* TiTaAl6 (C2/m): r2SCAN meta-GGA volume 15.6 Å³/atom
* BaSrHfSnO6 (F-43m): DFT (PBEsol) volume 13.8 Å³/atom
* ZrSSe (P3m1): PBE+D3(BJ) volume 22.9 Å³/atom
* Ge4OS3 (Pm), under uniaxial strain of -1.6% in the [010] direction: rev-vdW-DF2 volume 19.8 Å³/atom
* Ge5Si7 (Cm): PET-OMat-S (machine-learned potential) volume 21.7 Å³/atom
* Ta2NbCo9 (P4/mmm), at 10 GPa: MACE-MPA-0 (machine-learned potential) volume 11.7 Å³/atom
* NbVC2 (R3m): DFT (PBEsol) volume 12.4 Å³/atom
* ordered Cd0.25Zn0.75Te (P3m1), under uniaxial strain of +1.5% in the [0001] direction: SevenNet-l3i5 (machine-learned potential) volume 31.5 Å³/atom
* Ga2AlN3 (P3m1), (0001) plane strained biaxially by -1.5%: DFT (PBEsol) volume 10.8 Å³/atom
* 4H-GeC (P63mc): DFT (PBEsol) volume 11.9 Å³/atom
* YNb (R-3m): PET-OMat-S (machine-learned potential) volume 23.4 Å³/atom
* CrP (P6_3/mmc): DFT-LDA volume 11.6 Å³/atom [measured: CrP (Pnma): volume = 12.47 Å³/atom (diffraction)]